- PrTiN2 (Pmmn), (001) surface: r2SCAN meta-GGA (remark: on (001), with the saddle 0.48 eV below the gas) r²SCAN barrier height Eb for dissociative chemisorption of gaseous NH3 0.00 eV
- Y2Hf2N3 (C2/m): r2SCAN meta-GGA Wulff shape elongation 1.21, equilibrium crystal shape (ECS) flatness 1.01, percentage of total facet area from the dominant form in the equilibrium morphology 68 %, Wulff-averaged surface energy 1.45 J m-2, formation energy ΔEf for a 5 nm crystallite -1.472 eV per atom, sphericity of the Wulff shape 0.83
- SiC6P2H18Cl4 (P21/c): r2SCAN+rVV10 lattice energy (E_latt) 139.8 kJ/mol
- Rb2AgNbTe4 (Fddd): HSE06 with spin-orbit coupling ΔEg (smallest vertical gap minus band gap, HSE06 with SOC) 0.12 eV, HSE06 band gap reduction due to spin-orbit coupling 0.08 eV
- Yb3B5O12 (Pmna): r2SCAN meta-GGA (remark: the magnetic order is undecided) magnetic moment 0.15 μB per atom
- LiScZn17 (R3m): r2SCAN+rVV10 mean atomic volume 14.8 A^3/atom
- α-WB (I41/amd): DFT (PBEsol) mean atomic volume 10.3 A^3/atom; vs experiment: volume 10.27 Å³/atom (diffraction)
- Ba8Ti3Nb4O24 (P3m1): a search for surface states (r2SCAN) (remark: a learned potential puts a cut that couldn't be used 0.31 J/m² lower) calculated Eg(surface, semilocal) 2.38 eV
- (100) Cs2NbSeBr5 surface (I4mm): r2SCAN+rVV10 (remark: on (100), next to Nb and Se) activation barrier Ea for dissociating gaseous H2 on the surface with the exchange-correlation functional employed 1.36 eV, energy barrier for H2 dissociation from the molecularly adsorbed state with the chosen functional 1.44 eV, saddle-point energy for dissociating H2 with the trial's exchange-correlation functional 1.36 eV, E_ads(dissociated H2, adjacent fragments, this run's functional) 0.87 eV
- sillenite-type Bi12GaO20: r2SCAN+rVV10 ΔEf -1.38 eV per atom
- CrMn6Ge6 (P6/mmm): r2SCAN meta-GGA ΔEf -0.09 eV per atom
- SrZnSbF (P4/nmm): r2SCAN meta-GGA theoretical density 5.58 g/cc, energy relative to the most stable decomposition products -9 meV per atom, energy of cohesion 3.65 eV per atom
- Ni3AlO6 (P-3m1): r2SCAN meta-GGA (remark: the magnetic order is undecided) magnetic moment 0.25 μB per atom
- Al7C3N3 (P63mc), B_i center: r2SCAN meta-GGA E_bind (single B interstitial) -0.51 eV, V(host + one B atom) − V(host) -4.3 Å³, change in the cell's net magnetic moment due to a single boron interstitial 1.01 μ_B
- orthorhombic CaTiO3 (Pnma): r2SCAN+rVV10 ΔEf -3.53 eV per atom; vs experiment: formation enthalpy -1660.6 kJ/mol, or -3.4422 eV/atom (298 K)
- RbInH2 (Cmcm): evGW0 calculated Eg 2.12 eV